DFT results

ThGa2 (P6/mmm), -1.5% biaxial strain in the (0001) plane
functional: r²SCAN
volume per atom: 21.8 Å3/atom
lab value: unstrained ThGa2 (P6/mmm): volume 22.17 Å³/atom (diffraction)

B2 YZn (Pm-3m)
functional: r²SCAN
density of states within about 0.2 eV of the Fermi energy: 0.896 states/eV per atom
average band velocity magnitude at EF: 3.898 10⁵ m/s

Cd3Fe3VO8 (C2/m)
functional: PBE+U
magnetic moment per atom: 0.20 μB/atom

ordered MoSe1.5Te0.5 (P3m1), ε_[11-20] = -1.5%, uniaxial
functional: PBE+D3(BJ)
volume per atom: 20.6 Å3/atom

Mg4ReN4 (P-43m)
functional: GGA-PBEsol
formation energy per atom: -0.06 eV/atom

ordered Mg0.5Zn0.5O (P-6m2), (10-10) in-plane biaxial strain of -1%
functional: rigid-ion Morse (force field)
volume per atom: 10.9 Å3/atom

HfWS3Te (P-6m2)
functional: optB88-vdW
remark: doubtful: it includes the strain energy of another functional's geometry
formation energy per atom: -0.94 eV/atom

AgO (P42/mmc)
functional: GGA-PBEsol
volume per atom: 14.3 Å3/atom
lab value: AgO (C2/c): volume 13.33 Å³/atom (diffraction)

TiAlN2 (P4/mmm)
functional: PET-OMat-S (machine-learned potential)
softest optical mode frequency at q = 0 (negative if unstable): 255.7 cm^-1

MoSeTe (P-6m2)
functional: LDA
remark: doubtful
average electron effective mass: 0.46 m_0

C, freestanding sheet, isotropic in-plane strain of +1.5%
functional: GGA-PBEsol
remark: doubtful
workfunction: 4.44 eV

Sr2OBr2 (Cmmm)
functional: LAK
remark: doubtful
reciprocal of the direction-averaged inverse hole effective mass: 1.606 m_0

LuYNi2In (Amm2)
functional: GGA-PBEsol
longest Lu bond length in the first coordination shell: 2.854 angstrom

Na2H8AsPO10 (Pm)
functional: LAK
volume per atom: 9.7 Å3/atom

CrZr10Sb5 (I422), ε_[110] = +2%, uniaxial
functional: revPBE
density of states within about 0.4 eV of the Fermi energy: 0.883 states/eV per atom
E_strain: 4.878 meV atom⁻¹
uniaxial tensile stress (negative in compression): 3.452 GPa

AlGaS3 (R32)
functional: LDA
formation energy per atom: -1.09 eV/atom